First-principles data

| Crystal | Symmetry | System | expt. | Theory | Remark | Calculated direct gap E_g,dir [eV] |
|---|---|---|---|---|---|---|
| cesium calcium hydride CsCaH3 | Pm-3m, No. 221 | - | - | GW (G0W0@PBE) | - | 5.542 |
| HfSiC2 | P3m1, No. 156 | - | - | LDA | - | 1.297 |
| C | Fd-3m | +0.8% biaxial strain in the (001) plane | unstrained C (diamond, Fd-3m): smallest direct gap = 7.12 eV (single crystal, 133 K, reflectance) | PBE | - | 5.388 |
| wurtzite ZnTe | - | - | ZnTe (P63mc): band gap = 2.3 eV (nanostructure, micro-photoluminescence of single nanowires at room temperature) | PBEsol | - | 1.265 |
| zinc-blende ZnSe | F-43m | - | band gap = 2.6 eV (300 K) | AM05 | - | 1.304 |
| Na2PtH4 | I4/mmm | +1% biaxial strain in the (001) plane | - | HSE06 | - | 3.265 |
| 2H-Ge | - | at 3 GPa | - | HSE06 | - | 0.409 |
| cubic BAs | - | -1.5% uniaxial strain parallel to [110] | unstrained BAs (F-43m): smallest direct gap = 4.12 eV (298 K, ellipsometry) | GFN1-xTB (tight binding) | - | 3.271 |
| half-Heusler HfPtGe | - | +2.4% strain along the [001] axis, no transverse cell relaxation | - | r2SCAN | - | 1.316 |
| cubic InP | F-43m, No. 216 | -1% equibiaxial strain in (110) | unstrained InP (sphalerite, F-43m): band gap = 1.35 eV (at Γ) | PBEsol | - | 0.577 |
| AlBN2 | P3m1, No. 156 | +2.4% equibiaxial strain in (10-10) | - | GW (G0W0@PBE) | - | 5.927 |
| β-BaCu2S2 | - | - | BaCu2S2 (α, Pnma): band gap = 2.3 eV | PBE0 | - | 2.012 |
| GaBAs2 | R3m, No. 160 | - | - | HSE06@PBE | doubtful: the step to a band edge, which was taken from another method's bands, may not hold here | 1.072 |
| M-YNbO4 | - | - | band gap = 4.1 eV | PBE | - | 3.720 |
| fluorite CdF2 | Fm-3m | - | smallest direct gap = 8.4 eV | HSE06@PBE | - | 5.629 |
| BN | F-43m, No. 216 | +1.2% uniaxial strain parallel to [001] | BN (hexagonal (h-BN), P63/mmc): smallest direct gap = 6.4 eV (film, 300 K, photocurrent spectroscopy) | HSE06@PBE | - | 10.50 |